* Co₂FeAl (space group Fm3̄m): AM05 density of electronic states g(E) within roughly 0.4 eV on either side of the Fermi level 0.512 states/eV per atom, electron spin polarization in an energy window around EF -13.72 %, maximum spin magnetic moment on a single atom 2.727 μ_B; vs measured: CoFe0.5Al0.5 (Pm-3m): ordered moment = 2.68 μB (film, 10 nm, for Fe, 300 K, XMCD sum rules)
* Hf₂TiSnS₈ (space group P3m1), neutral H in an interstitial position, supercell size: 36 atoms, reference: pure elements: PBEsol (remark: doubtful: it includes the strain energy of another functional's geometry) formation energy 0.59 eV
* NaLi4NBr2 (space group R-3m), (11-20) surface, 3.8 Å film: MGGAC E_vac − E_VBM 3.38 eV
* La2Ta2O5Se2 (space group I4/mmm): r2SCAN calculated VBM–CBM gap 0.00 eV
* In₅GaSb₆ (space group C2): r2SCAN+D4 (remark: doubtful: the gap is so narrow that the bands may be crossed or inverted) calculated minimum direct energy gap 0.118 eV
* Mg₅Zn(112̄0) slab (space group P6̄m2), 7.8-Å-thick slab: PBEsol density of electronic states g(E) within roughly 0.2 eV on either side of the Fermi level 0.474 states/eV per atom
* Ni₅Cu(1 1 0) slab (space group P4/mmm), 5.2-Å-thick slab: r2SCAN+rVV10 (remark: doubtful: it includes the strain energy of another functional's geometry) γ_surf 2.77 J m-2
* AgInSe₂ (space group R3̄m), Te replacing Se, 1/26 substitution: PBEsol density of electronic states g(E) within roughly 0.4 eV on either side of the Fermi level 0.360 states/eV per atom
* Al₅NAs₄ (space group Cm): HISS (remark: doubtful) effective mass of electrons 0.44 m_e
* MgI₂ (space group R3̄m), sheet, 1 ML: rVV10 E_vac − E_VBM 6.49 eV
* TeP2O6F2 (space group P-3): SevenNet-l3i5+D3(BJ) (machine-learned potential) frequency of the lowest Γ-point optical mode (negative values denote imaginary frequencies) -43.05 cm⁻¹
* Hf₃Zr₃NiSb₂ (space group P31m), neutral Zr-site vacancy, supercell size: 27 atoms, reference: pure elements: HSE06 (remark: doubtful: it includes the strain energy of another functional's geometry) formation energy 3.36 eV